With PBE+D3(BJ), we obtain for CdSe (P4/nmm) a bulk modulus B0 of 33 GPa. Experiment gives CdSe (wurtzite, P63mc) a bulk modulus of 53.7 GPa.
With DFT (PBE), we obtain for a slab cut parallel to the (010) plane of titanium monosilicide (around 7 Å in thickness) an electron work function of 3.9 eV.
With hybrid DFT (HSE06), we obtain for KHgSb (P-6m2, #187) a calculated bandgap of 0.0 eV. Experiment gives KHgSb (P63/mmc) a band gap of 0.2 eV (roughly, an indirect gap, at 10 K, by angle-resolved photoemission, on a single crystal).
With DFT (PBE), we obtain for FeNiB₂ (Amm2, #38) a formation energy of -0.3 eV atom⁻¹.
Calculations on a bcc iron(001) slab (Im-3m, #229) (film thickness 4.3 Å) with DFT (PBE) (remark: doubtful: it includes the strain energy of another functional's geometry) yield a surface energy σ of 2.5 J/m2. Experiment gives Fe (Im-3m) a mean surface energy of 2.1 J/m² (generally measured just below the melting point).
Calculations on Mg₄In₈SbAs₃ (Cm, #8) with PET-OMat-S (machine-learned potential) yield a bulk modulus B0 of 31 GPa.
With DFT (r2SCAN), we obtain for In₃GaAl₂As₆ (Pm, #6) a conduction-band effective mass of 0.06 m0.
Calculations on TiVSi₄ (Amm2, #38) with DFT (r2SCAN) yield a mean atomic volume of 13 Å3/atom.
With PET-OMAD-S (machine-learned potential), we obtain for W₂MoGe₂Si₄ (Fmm2, #42) a lowest zone-center optical phonon frequency (negative if imaginary) of 127.2 cm^-1.
With DFT (PBE), we obtain for a PdNiGe₂(100) slab (Pmn2₁, #31) (film thickness 5.3 Å) a surface energy σ of 1.1 J/m2.
With DFT (r2SCAN), we obtain for TiGeO₄ (C2/c, #15) a lattice parameter along the a axis of 6.649 angstrom, a unit cell dimension b of 10.29 angstrom and a cell length c of 4.704 angstrom.
With MACE-MPA-0 (machine-learned potential), we obtain for NiCu₄Al₅ (Cm, #8) a bulk modulus B0 of 121 GPa.
With WC, we obtain for the (100) surface of LaMnRuSi2 (I-4m2) (4.1 Å film) a calculated bandgap of 0.0 eV.
With DFT-LDA, we obtain for a zinc silicon nitride(11-20) slab (R3m, #160) (film thickness 6.2 Å) (remark: doubtful: it includes the strain energy of another functional's geometry) a surface energy σ of 1.7 J/m2.
Calculations on Hf₄BNO₂ (P2/m, #10) with MACE-MPA-0 (machine-learned potential) yield an energy of mixing ΔE_mix (reference states: Hf₂BO and Hf₂NO, both in space group R-3m) of -41.66 meV/atom.
With DFT (PBE), we obtain for Na2K2HCl3 (I4/mmm) a conduction-band effective mass of 1.34 m0.
Calculations on Hf3ZrO8 (Pmm2) with hybrid DFT (HSE06) yield a calculated maximum bandgap in the neighbourhood of the Fermi energy of 6.139 eV and a calculated E_LUMO − E_HOMO of 6.139 eV.
With DFT-LDA, we obtain for aluminum antimonide (F-43m, #216) a lattice parameter along the a axis of 6.130 angstrom. Measurements on it find a = 6.136 Å (zincblende, 298 K).
With rVV10, we obtain for Sc₄AlInN₆ (C2/m, #12) (remark: doubtful: it includes the strain energy of another functional's geometry) a formation energy of -1.5 eV atom⁻¹.
Calculations on ordered W₀.₅Mo₀.₅Se₂ (Cm, #8) with r2SCAN+D3(BJ) yield a calculated bandgap of 1.0 eV. Experiment gives W0.5Mo0.5Se2 (monolayer, P63/mmc) an optical gap of 1.63 eV (monolayer, 12 K, photoluminescence).
With DFT (PBE), we obtain for a Hf-for-Y substitution (HfY) in AuCu3-type YSn₃ (doped with 25% hafnium) (remark: doubtful) a DOS within ~0.4 eV of EF of 0.554 states/eV per atom.
With DFT (r2SCAN), we obtain for a 2D sheet of ordered Sb₂Te₀.₂₅S₂.₇₅ (remark: doubtful: it includes the strain energy of another functional's geometry) a formation energy of -0.2 eV atom⁻¹.
Calculations on Hf₂ZrS₂Se₄ (P3m1, #156) with PBE+D3(BJ) yield a lattice parameter along the a axis of 3.687 angstrom and a cell length c of 17.88 angstrom.
Calculations on the (010) surface of LiBeBO3 (P-1) (11.9 Å film) with DFT (PBEsol) yield a mean nearest-neighbour distance of 1.491 angstrom, a film thickness t from the outermost nuclear positions of 11.00 angstrom and a shortest nearest-neighbor distance of 1.309 angstrom.